How well do first-principles methods describe C4H9FeN2O2S (C2/m)?

### Volume
| source | value | notes |
|---|---|---|
| r2SCAN+rVV10 | 9.91 Å³/atom | calculated |
| measured | 10.60 Å³/atom | 173 K, diffraction |